Computed values

At the RPBE level, Mg$_{2}$Si (Fm$\bar{3}$m, cubic) shows a volume per atom of 22.0 Å³/atom. Measurements on it find a volume of 21.22 Å³/atom (diffraction). At the AM05 level, MoPt2-type VPt$_{2}$ shows a spin moment at the V site of 0.00 μ_B. According to DFT (r2SCAN), Mn$_{3}$O$_{4}$ (I4$_{1}$/amd, tetragonal) has a second-order elastic constant C$_{33}$ of 166 GPa, a second-order elastic constant C$_{44}$ of 50.2 GPa and a second-order elastic constant C$_{66}$ of 25.7 GPa. According to DFT (r2SCAN), hcp Y (P63/mmc) has a second-order elastic constant C$_{33}$ of 83.9 GPa and a second-order elastic constant C$_{44}$ of 27.3 GPa. In the lab, it shows a C33 of 76.9 GPa (hcp, single crystal, 300 K) and a C44 of 24.31 GPa (hcp, single crystal, 300 K, adiabatic). According to MACE-MPA-0 (a learned potential that was trained on PBE), at its own relaxed structure and not DFT's, brucite Mg(OH)2 (P-3m1) has an enthalpy of formation of -1.69 eV atom⁻¹. In the lab, it shows a formation enthalpy of -924.8 kJ/mol (298.15 K, assessed experimental reference value). At the B3LYP level, TlTiO(PO$_{4}$) (Pna2$_{1}$, orthorhombic) (remark: of the electrons alone, at long wavelengths) shows an optical index n of 1.94 and a birefringence of 0.0473. At the RPBE level, hexagonal Ti$_{5}$Si$_{3}$ shows an a of 7.519 Å and a c-axis length of 5.172 Å. Experimentally, it has a = 7.47 Å (hP16). At the HSEsol level, Re$_{2}$Al (I4/mmm, tetragonal) shows an a of 2.971 Å and a c-axis length of 9.441 Å. As measured, it has a = 2.98, c = 9.58 Å (powder). At the r²SCAN+D4 level, LaAu (Pnma) shows a volume per atom of 27.3 Å³/atom. At the r²SCAN+D4 level, cubic AlP shows a transverse optical phonon frequency at the Γ point of 444 cm⁻¹. Measurements on it find a zone-centre TO phonon of 439 cm⁻¹ (sphalerite, 298 K). According to DFT (r2SCAN), defect chalcopyrite ZnGa$_{2}$Se$_{4}$ has a cohesive energy (E$_{c}$) of 3.24 eV atom⁻¹. At the rev-vdW-DF2 level, rock-salt CsH (Fm-3m) shows a volume per atom of 31.4 Å³/atom. In experiments on it, the volume is 32.40 Å³/atom (diffraction). According to optB88-vdW, MnP-type PdGe (Pnma, orthorhombic) has a volume per atom of 16.6 Å³/atom. As measured, PdGe (Pnma) has a volume of 15.75 Å³/atom (diffraction). At the HSEsol level, A15 V$_{3}$Si shows a net magnetic moment μ of 0.22 μB per atom. At the DFT (r2SCAN) level, Ag$_{7}$PbP$_{3}$S$_{12}$ (P2$_{1}$/c, monoclinic) shows a volume per atom of 21.9 Å³/atom. Experimentally, Ag7PbP3S12 (P21/c) has a volume of 21.37 Å³/atom (293 K, diffraction). At the DFT (r2SCAN) level, chalcopyrite-type ZnGeP$_{2}$ shows an a of 5.449 Å and a c-axis length of 10.731 Å. In the lab, it shows a = 5.46 Å (chalcopyrite, X-ray diffraction). According to B3LYP, rhombohedral TiF3 (R-3c) has a spin moment at the Ti site of 0.72 μ_B. According to optB88-vdW, ZnBi₂B₂O₇ (Pba2) has a second-order elastic constant C$_{33}$ of 170 GPa, a second-order elastic constant C$_{44}$ of 55.7 GPa and a second-order elastic constant C$_{66}$ of 45.4 GPa. At the r²SCAN0 level, rock salt PbTe (Fm$\bar{3}$m, cubic) shows a polycrystalline shear modulus G of 27.7 GPa, an isotropic Young's modulus of 68.6 GPa, an isotropic transverse contraction ratio of 0.240, a second-order elastic constant C$_{11}$ of 119 GPa, a second-order elastic constant C$_{12}$ of 6.4 GPa and a second-order elastic constant C$_{13}$ of 6.4 GPa. In experiments on it, the shear modulus is 21.1 GPa (rock salt, ultrasonic sound velocity), the Young's modulus is 58 GPa, the Poisson's ratio is 0.28 (300 K, ultrasonic pulse-echo), the C11 is 105.3 GPa (rock salt, 300 K) and the C12 is 7.64 GPa (altaite, 298 K). At the GLLB-SC level, CsSbS$_{2}$ (P2$_{1}$/c, monoclinic) (structure from r2SCAN with the rVV10 vdW correction) shows a computed min. direct gap of 3.37 eV. According to B3LYP, Fe2(SeO3)3 (P63/m) has a computed min. direct gap of 3.68 eV. According to DFT (LDA), CsPbI$_{2}$Br (Pnma, orthorhombic) has an a of 8.841 Å, a b-axis lattice constant of 11.345 Å and a c-axis length of 8.257 Å. At the r²SCAN+rVV10 level, EuF$_{3}$ (Pnma, orthorhombic) shows a cohesive energy (E$_{c}$) of 5.33 eV atom⁻¹. According to AM05, NaV$_{2}$O$_{4}$ (C2/c, monoclinic) has a spin moment at the V site of 0.00 μ_B. At the DFT (LDA) level, 1T-ZrS$_{2}$ (remark: the highest polar mode's) shows a transverse optical phonon frequency at the Γ point of 326 cm⁻¹. At the RPBE level, Y$_{3}$Sc$_{2}$Al$_{3}$O$_{12}$ (Ia$\bar{3}$d, cubic) shows a computed energy gap of 4.38 eV. When it is measured, the band gap is 6.0 eV (garnet, 298 K). According to vdW-DF2, tetragonal Fe2B (I4/mcm) has a spin moment at the Fe site of 1.95 μ_B. When Fe2B (I4/mcm) is measured, the ordered moment is 1.9 μB (tetragonal CuAl2-type, for Fe). At the revPBE level, alpha-Cd3P2 (P42/nmc) shows an a of 8.946 Å and a c-axis length of 12.578 Å. As measured, it has a = 8.76, c = 12.3 Å (Zn3P2 type). According to MS2, wurtzite BeO (P6$_{3}$mc, hexagonal) has an enthalpy of formation of -2.85 eV atom⁻¹. In the lab, it shows a formation enthalpy of -609.4 kJ/mol, or -3.158 eV/atom (298 K). At the vdW-DF-cx level, LiIn (Fd-3m) shows an a of 6.819 Å. Experimentally, it has a = 6.8 Å (B32). At the optB88-vdW level, Zr$_{5}$Ge$_{3}$ (P6$_{3}$/mcm, hexagonal) shows a net magnetic moment μ of 0.00 μB per atom. According to optB86b-vdW, CsYHgSe$_{3}$ (Cmcm, orthorhombic) has an enthalpy of formation of -1.29 eV atom⁻¹.